Simulation summary

We ran DFT-PBEsol on the (010) face of Y2Ni3B6 [#65] (d_slab = 12.9 Å) and found that its surface energy γ is 3.0 J m-2.
When PdNi2Si2 [#127] is calculated with hybrid DFT (HSE06), the density of states within about 0.4 eV of the Fermi energy is 0.115 states/eV per atom.
When the (001) face of Ti2AlO5 [#63] (d_slab = 19.3 Å) is calculated with BLYP+U (remark: doubtful: it includes the strain energy of another functional's geometry), the surface energy γ is 1.3 J m-2.
When the (110) face of Zr3Mn2Zn [#123] (d_slab = 4.5 Å) is calculated with WC, the density of states within about 0.2 eV of the Fermi energy is 1.298 states/eV per atom, the spin polarisation in the vicinity of the Fermi level is -22.04 % and the maximum site-projected spin moment is 1.977 Bohr magnetons.
We ran HISS on a (100) film of SrMnRhGe2 (about 8 Å thick, with Ti for the outermost Mn) (remark: doubtful) and found that its work function Φ is 3.7 eV.
When YLuZn2P2O2 [P2/m] is calculated with DFT-PBEsol, the electron effective mass is 0.37 m0.
When Li2Cu2TiS4 [#121] is calculated with HISS, the theoretical band gap is 3.1 eV.
We ran DFT-PBEsol on a neutral C-site vacancy (next to 1 Hf and 5 Ti) in HfTiC2 [#129] (32 atoms/cell) and found that its density of states within about 0.4 eV of the Fermi energy is 0.225 states/eV per atom.
When Mn12W2CrFe [Imm2] is calculated with DFT-PBEsol, the total magnetic moment per atom is 0.8 Bohr magnetons per atom.
When RbHgSbSe3 [#14] is calculated with hybrid DFT (HSE06), the theoretical band gap is 1.8 eV. Experiment gives it an optical gap of 1.7 eV (roughly, at an unstated temperature, by diffuse reflectance).
When CaPbMoO5 [#44] is calculated with r2SCAN+rVV10, the density ρ is 5.069 g cm⁻³, the mean nearest-neighbour distance is 1.962 Å, the mean separation ⟨d⟩ between lead and its 4 closest neighbors is 2.351 Å and the mean separation ⟨d⟩ between calcium and its 4 closest neighbors is 2.304 Å.
When Cl on the S site in BSF [#38] (1 out of 8) is calculated with rVV10 (remark: doubtful: the moment doesn't fit the electron count, so bands are partly filled on this k-mesh), the total spin moment per cell is 0.558 Bohr magnetons and the maximum site-projected spin moment is 0.041 Bohr magnetons.
When a sheet of PtPdTe3Se is calculated with hybrid DFT (HSE06), the density of states within about 0.4 eV of the Fermi energy is 0.393 states/eV per atom.
When the (100) face of Co2WSi2 [#139] (d_slab = 5.3 Å) is calculated with hybrid DFT (HSE06), the density of states within about 0.2 eV of the Fermi energy is 0.415 states/eV per atom.
We ran MACE-MPA-0 (machine-learned potential) on Ti3Co2Ni [#15] and found that its K0 is 158 GPa.
When a neutral Ti-on-Cr antisite defect in Ti2CrMoC4 [#2] (32 atoms/cell) is calculated with PBEsol+DMFT, the largest long-lived d-shell local moment in the paramagnetic state is 0.920 Bohr magnetons and the maximum instantaneous local moment of a d shell is 2.104 Bohr magnetons.